First-principles data

Compound; Symmetry; Functional; Volume [Å³ per atom]; measured
monoclinic Au5 Sn1; #12; TPSS; 18.3; Au5 Sn1 (R32): volume = 17.88 Å³/atom (diffraction)